calcium bismuth tantalum oxide Ca$_2$BiTaO$_6$ in R$\bar{3}$, No. 148, neutral calcium vacancy defect, 30-atom cell
functional: optB88-vdW
calculated largest spacing between adjacent energy levels near the Fermi level: 1.794 eV
calculated occupied-unoccupied gap: 0.797 eV

ZnBi2MnO6 in R3, neutral O vacancy (3-fold site), 30-atom cell
functional: HSE
calculated largest spacing between adjacent energy levels near the Fermi level: 1.076 eV
calculated occupied-unoccupied gap: 0.414 eV
total magnetic moment per cell: 9 μB
largest single-site spin moment (m$_{max}$): 3.308 μB

alpha-Bi$_2$Te$_3$
functional: HSE
calculated largest spacing between adjacent energy levels near the Fermi level: 0.865 eV
calculated occupied-unoccupied gap: 0.865 eV
observed: band gap = 0.15 eV (0 K)

CdSnGeO5 in C2/c, neutral Sn vacancy, 32-atom cell
functional: BEEF-vdW
calculated largest spacing between adjacent energy levels near the Fermi level: 1.164 eV
calculated occupied-unoccupied gap: 0.000 eV

indium aluminum nitride InAl$_2$N$_3$ in Imm2, No. 44, neutral nitrogen vacancy defect (next to 2 Al), 54-atom cell
functional: LDA
remark: doubtful: the moment doesn't fit the electron count, so bands are partly filled on this k-mesh
calculated largest spacing between adjacent energy levels near the Fermi level: 1.823 eV
calculated occupied-unoccupied gap: 0.000 eV

In2Po5, Sn substituting for In in a sheet, 1 in 10
functional: r²SCAN
calculated largest spacing between adjacent energy levels near the Fermi level: 0.544 eV
calculated occupied-unoccupied gap: 0.000 eV

scandium silver selenide ScAgSe$_2$ in R3m, No. 160, neutral scandium vacancy defect, 28-atom cell
functional: HSE
calculated largest spacing between adjacent energy levels near the Fermi level: 1.781 eV
calculated occupied-unoccupied gap: 0.000 eV

wurtzite-stannite Cu2ZnGeS4 in Pmn21, Te substitutional on S (Te_S) (site 2 of 3), 1-in-16 replacement
functional: SG4
calculated largest spacing between adjacent energy levels near the Fermi level: 0.389 eV
calculated occupied-unoccupied gap: 0.389 eV
observed: undoped Cu2ZnGeS4 (wurtz-stannite, Pmn21): band gap = 2.25 eV (direct)

magnesium lead tin sulfide Mg$_2$PbSnS$_4$ in P2/m, No. 10
functional: r²SCAN
calculated largest spacing between adjacent energy levels near the Fermi level: 0.838 eV
calculated occupied-unoccupied gap: 0.838 eV

H$_2$InAsO$_5$ in P$\bar{1}$, No. 2, substitutional cadmium impurity at the indium site, 1 in 4
functional: GW (G₀W₀@r2SCAN)
remark: doubtful
calculated largest spacing between adjacent energy levels near the Fermi level: 2.831 eV

MgCd$_4$S$_3$Se$_2$ in P1, No. 1, neutral antisite magnesium on the cadmium sublattice (next to 3 S and 1 Se), 30-atom cell
functional: HSE
calculated largest spacing between adjacent energy levels near the Fermi level: 1.889 eV
calculated occupied-unoccupied gap: 1.889 eV

wurtzite GaAs in P63mc
functional: HSE
calculated largest spacing between adjacent energy levels near the Fermi level: 1.356 eV
calculated occupied-unoccupied gap: 1.356 eV
observed: GaAs (zincblende, F-43m): band gap = 1.42 eV (300 K, spectroscopic ellipsometry)

15R-ZnS in R3m, No. 160
functional: HSE
calculated largest spacing between adjacent energy levels near the Fermi level: 3.370 eV
calculated occupied-unoccupied gap: 3.370 eV
observed: ZnS (β, zincblende, F-43m): band gap = 3.84 eV

lanthanum scandium aluminum oxide La$_2$ScAlO$_6$ in R3, No. 146, neutral antisite aluminum on the lanthanum sublattice (site 2 of 2), 30-atom cell
functional: HSE
calculated largest spacing between adjacent energy levels near the Fermi level: 5.421 eV
calculated occupied-unoccupied gap: 5.421 eV

Al$_8$P$_7$As in Pm, No. 6, neutral hydrogen in an interstitial position, 32-atom cell
functional: r2SCAN+D4
calculated largest spacing between adjacent energy levels near the Fermi level: 1.129 eV
calculated occupied-unoccupied gap: 0.000 eV

Ge5Si3 in Pm, Bi substituting for Si (site 2 of 3), 1 in 24
functional: HSE
calculated largest spacing between adjacent energy levels near the Fermi level: 0.539 eV
calculated occupied-unoccupied gap: 0.000 eV